| compound | symmetry | system | functional | calculated VBM–CBM gap [eV] | experiment |
|---|---|---|---|---|---|
| rock salt LiH | - | +1% isotropic strain within the (001) plane | GW (G₀W₀@PBE) | 4.7 | - |
| LuIn2Ga | P4/mmm | - | PBEsol | 0.0 | - |
| Ge2SeTe | - | sheet, +0.5% biaxial strain in its plane | r2SCAN | 0.8 | - |
| GeSe | - | sheet | HSE03 | 1.2 | - |
| LaAgOS | P3m1 | +1.6% isotropic strain within the (0001) plane | HSE06@PBE | 1.4 | - |
| Ba2AsTaO6 | P4/mmm | at the lattice parameters of Ba2SbTaO6 | PBE | 0.0 | - |
| C | Fd-3m | - | GW (G₀W₀@PBE) | 5.5 | band gap = 5.47 eV (diamond) |
| HfZrGe2O8 | I-4 | - | HSE06@PBE | 5.8 | - |
| Cd2ZnTe3 | Cmc2_1 | -1% isotropic strain within the (010) plane | PBEsol | 0.8 | - |
| zinc-blende AlAs | F-43m | - | RPBE | 1.6 | band gap = 2.16 eV (298 K) |
| rutile-type CaBr2 | - | uniaxial [110] strain of +2% | HSE06@PBE | 5.8 | - |
| Sn3V2O8 | - | sheet, +2.4% equibiaxial in-plane strain | HSEsol | 3.2 | - |